{"compound": "Ti2ZrPb3O9", "space_group": "No. 99", "system": "neutral vacant O site (Va(O)) (site 6 of 6), 30-atom cell", "method": "DFT-PBE", "calculated E_LUMO − E_HOMO [eV]": 0.000}
{"compound": "Ge7Si3", "space_group": "No. 1", "system": "neutral vacant Ge site (Va(Ge)) (site 6 of 7), 30-atom cell", "method": "PBE0", "remark": "doubtful: the moment doesn't fit the electron count, so bands are partly filled on this k-mesh", "calculated E_LUMO − E_HOMO [eV]": 0.000, "total magnetization of the cell [Bohr magnetons]": 1, "maximum site-projected spin moment [Bohr magnetons]": 0.096}
{"compound": "GST-124 (GeSb2Te4)", "space_group": "No. 160", "system": "substitutional As on the Te site (As(Te)) (next to 3 Sb), 1 in 16", "method": "rev-vdW-DF2", "calculated E_LUMO − E_HOMO [eV]": 0.000}
{"compound": "Pb2SSe", "space_group": "No. 166", "experimental value": "PbS0.5Se0.5 (alloy, Fm-3m): band gap 0.33 eV (300 K)", "method": "DFT-PBEsol", "calculated E_LUMO − E_HOMO [eV]": 0.112, "calculated largest gap near E_F [eV]": 0.261}
{"compound": "potassium chloropalladite (K2PdCl4)", "space_group": "No. 123", "method": "PBE0@PBE", "calculated E_LUMO − E_HOMO [eV]": 3.754}
{"compound": "rock-salt ScN", "space_group": "Fm-3m", "system": "Ti substituting for Sc, 6.25% Ti", "method": "revPBE", "calculated E_LUMO − E_HOMO [eV]": 0.000}
{"compound": "Sn2Sb2Te5", "space_group": "No. 8", "system": "substitutional Cl on the Te site (Cl(Te)) (site 3 of 5), 1 in 20", "method": "DFT-r2SCAN", "calculated E_LUMO − E_HOMO [eV]": 0.000}
{"compound": "SnSi3Ge4", "space_group": "No. 25", "system": "substitutional As on the Ge site (As(Ge)) (next to 2 Si and 2 Sn), 25% As", "method": "DFT-PBEsol", "calculated E_LUMO − E_HOMO [eV]": 0.000}